Calculated properties

AgNCl (#70) by r²SCAN => high-frequency dielectric constant 3.13
La3C14 (#12) by r²SCAN => mass density 4.71 g/cm^3, electronic DOS g(EF) 0.25 per eV per atom
SrCaMn2O6 (#31) by GGA-PBEsol => calculated Eg 0.65 eV
NaCaGaH6 (#7), nonmagnetic calculation by r²SCAN => heat of formation -0.23 eV/atom
K2LiAlSb2 (#72) by GGA-PBE => volume 30.6 Å3/atom
Nd2NiO4 (#139) by r2SCAN+U => heat of formation -2.95 eV/atom
Co2Cl5 (#12) by r2SCAN+U+rVV10 => mass density 3.35 g/cm^3, ΔE vs. competing phases 77 meV/atom
Mg3SnTaN5 (#12) by r²SCAN => net spin moment 0.00 μB/atom
Pa2VO6 (#15) by r2SCAN+rVV10 => net spin moment 0.33 μB/atom
VW2Mo (#225) by r²SCAN => heat of formation -0.09 eV/atom
KZrVF7 (#52) by r2SCAN+U => mass density 3.72 g/cm^3, ΔE vs. competing phases 7 meV/atom
V4HO5 (C2) by HSE => calculated Eg (direct) 1.32 eV, mass density 4.73 g/cm^3
CeIr2B2 (#139) by r²SCAN => calculated Eg 0.00 eV; vs measured: CeIr2B2 (Fddd): band gap = 0 eV (a metal, no gap)
KAsTe3 (#1) by r²SCAN => mass density 4.21 g/cm^3, energy of cohesion 2.50 eV/atom
Li6Mn3Sn5O16 (#7), gap: HSE06, wavelength: 589, thickness: 500 by an independent-particle absorption spectrum (r2SCAN+U, shifted to HSE06's gap) => calculated absorption onset relative to the band gap 1.15 eV, refractive index n (λ = 589 nm) 1.92, double refraction for 589 nm light 0.102
LiNi8 (#139), transition: Curie by PBE force theorem, mean field => MFA Curie temperature from force-theorem Jij 358 K